Calculated properties

TaHfC2 (R-3m, rhombohedral)
functional: TPSS
remark: doubtful: it includes the strain energy of another functional's geometry
formation energy: -0.96 eV/atom

B2 RhAl, on the lattice of FeRh
functional: optB88-vdW
bulk modulus: 197 GPa

ordered Sn0.0625Ge0.0625Si0.875 (P-42m, tetragonal), +1.5% uniaxial strain along [001]
functional: HSE06@PBE
calculated smallest direct gap: 0.823 eV

BaSnS2 (R-3m)
functional: LDA
calculated smallest direct gap: 1.196 eV
experiment: BaSnS2 (monoclinic, P21/c): band gap 2.4 eV

LiNO3 (R-3c, rhombohedral), +0.75% uniaxial strain along [11-20]
functional: PBEsol
energy relative to the unstrained cell: 0.039 meV/atom
uniaxial stress, positive in tension: 0.672 GPa

TiS2 (P-3m1), -3% biaxial strain in the (0001) plane
functional: LDA
volume: 16.5 Å³/atom
experiment: unstrained TiS2 (P-3m1): volume 19.14 Å³/atom (diffraction)

HfO2 (P4_2/mnm, tetragonal), on the lattice of RuO2
functional: PBE
mean distance to the nearest neighbour: 1.951 Å
mean distance from the Hf site to its 6 nearest neighbours: 1.982 Å

HfAl2CaO6 (Imm2, orthorhombic), +2.4% uniaxial strain along [100]
functional: GLLB-SC
hole mass (harmonic mean over directions): 1.483 m_e

ordered Mg0.5Cd0.5Ag (Fm-3m, cubic)
functional: PBEsol
density of states within about 0.2 eV of the Fermi level: 0.273 states/eV per atom
mean Fermi velocity: 13.53 10⁵ m/s

ScInGa2O6 (R3)
functional: LDA
mean electron effective mass: 0.30 m_e

vacancy-ordered double perovskite SnRb2Br6
functional: GW (G₀W₀@PBE)
calculated smallest direct gap: 3.058 eV

Co3Mn (R-3m, rhombohedral)
functional: r2SCAN
remark: doubtful: it includes the strain energy of another functional's geometry
formation energy: -0.07 eV/atom

Y2Si2O7 (P2_1/m, monoclinic)
functional: PBE
lattice constant a: 5.096 Å
lattice constant b: 8.122 Å
lattice constant c: 7.406 Å
density: 3.960 g/cm³
mean distance to the nearest neighbour: 1.738 Å
β of the conventional cell: 108.8 °
experiment: a = 5.036, b = 8.065, c = 7.327 Å (single crystal, single-crystal X-ray diffraction, on the paper's own axes); Y2Si2O7 (phase not stated): density 4.06 g/cm³

SnCl4 (P2/c, monoclinic)
functional: PBE+D3(BJ)
lowest optical phonon at the zone centre (negative if imaginary): 42.33 cm⁻¹
mean electronic relative permittivity: 3.479
long-wavelength refractive index (mean over directions): 1.865

SnTiPb2O6 (P4/mmm, tetragonal), P4/mmm order with 67% unlike pairs
functional: PET-MAD-S 1.6 (machine-learned potential)
volume: 12.9 Å³/atom

rocksalt InSe (Fm-3m, cubic)
functional: LDA
density of states within about 0.2 eV of the Fermi level: 0.475 states/eV per atom
mean Fermi velocity: 8.958 10⁵ m/s

Sn3S2Se4 (P3m1), +1.5% uniaxial strain along [1-100]
functional: r²SCAN+D3(BJ)
mean transverse strain: -0.412 %

MgMn2SbBi (P3m1, trigonal)
functional: RPBE
net magnetic moment: 0.04 μB/atom

GeP, atomically thin sheet, +1.5% biaxial strain in its plane
functional: r²SCAN+D3(BJ)
electron affinity: 3.97 eV

MoTe2, atomically thin sheet, +4% biaxial strain in its plane
functional: HSE06
ionization energy: 5.42 eV

YHf2 (R-3m, rhombohedral)
functional: PET-MAD-S 1.6 (machine-learned potential)
shear modulus (Hill average): 43.19 GPa
Young's modulus (Hill average): 104.8 GPa
elastic constant C11: 125.4 GPa
elastic constant C12: 37.78 GPa
elastic constant C13: 21.42 GPa
elastic constant C33: 135.3 GPa

Ti2PbBaO6 (P4mm, tetragonal)
functional: PBE
remark: without LO-TO splitting
highest zone-center phonon frequency: 794 cm-1

AgFe (P4/mmm, tetragonal)
functional: PBE
bulk modulus: 121 GPa

V2Zr2HfN5 (R-3m, rhombohedral)
functional: PET-MAD-S 1.6 (machine-learned potential)
shear modulus (Hill average): 137.3 GPa
Young's modulus (Hill average): 347.5 GPa
elastic constant C11: 413.3 GPa
elastic constant C12: 158.4 GPa
elastic constant C13: 172.5 GPa
elastic constant C33: 393.6 GPa

ordered Sn0.5Ge0.25Si0.25O2 (Pm, monoclinic)
functional: PBEsol
mean electron effective mass: 0.24 m_e

GeO2 (Cc, monoclinic)
functional: HSE06@PBE
calculated smallest direct gap: 5.198 eV
experiment: GeO2 (rutile, P42/mnm): band gap 4.68 eV (10 K, optical absorption)

LiNa5S6 (Amm2, orthorhombic), -2.25% biaxial strain in the (001) plane
functional: PBE
hole mass (harmonic mean over directions): 0.947 m_e
energy relative to the unstrained cell: 3.899 meV/atom
mean in-plane stress, positive in tension: -1.320 GPa

NbScO4 (P-4m2, tetragonal)
functional: AM05
volume: 10.5 Å³/atom

Zn2PbGe2 (I4/mmm, tetragonal)
functional: SevenNet-0 (machine-learned potential)
remark: without LO-TO splitting
highest zone-center phonon frequency: 154 cm-1

ordered GaP0.5Sb0.5 (P-4m2, tetragonal), +1% biaxial strain in the (001) plane
functional: PBE+D3(BJ)
volume: 24.7 Å³/atom

gray antimony (Sb)
functional: PET-OMat-S (machine-learned potential)
volume: 32.0 Å³/atom
experiment: volume 30.20 Å³/atom (diffraction)

VHf3O8 (Amm2, orthorhombic), on the lattice of Hf3SnO8
functional: PBE
density of states within about 0.4 eV of the Fermi level: 0.170 states/eV per atom
spin polarisation near the Fermi level: 99.58 %
largest spin moment on one atom: 1.022 μB